DFT (PBE) gives Ba2CaTi3O9 (space group #123) a computed band gap of 1.74 eV.
PET-OMAD-S+D3(BJ) (machine-learned potential) predicts that NaBiSSe (space group #109) (biaxially strained by -1.5% in the (110) plane, cell otherwise fixed) has an energy relative to the unstrained cell of 3.798 meV/atom and a mean in-plane stress, positive in tension of -1.838 GPa.
HSE06@PBE predicts that a sheet of Sb2SeTe2 (remark: doubtful) has a computed smallest direct gap of 1.278 eV.
Measurements on unstrained Ni0.5Pt0.5 (alloy, Fm-3m) find a saturation moment per atom of 0.22 μB (average moment per atom). DFT (PBE) gives NiPt (space group #187) (constrained to the NiAg lattice) a net magnetic moment of 0.50 μB per atom.
DFT (PBEsol) gives MgZn2O3 (space group Imm2) (-0.8% biaxial strain in the (001) plane) a longest distance from Mg to its first shell of neighbours of 1.967 Å.
r2SCAN meta-GGA gives SrCaTi2O6 (space group #121) (under uniaxial strain of +0.5% in the [110] direction) a mean transverse strain of -0.107 %.
DFT (PBE) gives CuAu-I ordered InGaAs2 (space group P-4m2) a formation energy of -0.27 eV per atom.
DFT (PBEsol) predicts that YCo2Si2 (space group #139) has a density of states within about 0.2 eV of the Fermi level of 0.560 states/eV per atom, a Drude plasma energy (mean over directions) of 3.942 eV, a Drude plasma energy (in the basal plane) of 3.432 eV, a Drude plasma energy (along c) of 4.803 eV, a resistivity times mean free path, ρλ (mean over directions) of 13.88 10⁻¹⁶ Ω m² and a resistivity times mean free path, ρλ (in the basal plane) of 16.22 10⁻¹⁶ Ω m².